Calculated properties

1. MnNi3 (space group P4/mmm), +0.8% uniaxial strain along [001]: GGA-PBE cell parameter a 2.505 Å, lattice parameter c 7.142 Å, D_calc 8.558 g/cc, average nearest-neighbour interatomic distance 2.505 Å, shortest Ni–X distance (X in the first shell) 2.505 Å, longest Ni–X distance (X = first-shell neighbor) 2.524 Å
2. wurtzite indium(III) arsenide (space group P63mc), on the lattice of InP: GGA-PBE (remark: doubtful: the gap is so narrow that the bands may be crossed or inverted) computed lowest direct bandgap 0.095 eV; vs experiment: InAs (wurtzite, P63mc): band gap = 0.48 eV (nanostructure, 10 K, polarized photocurrent spectroscopy)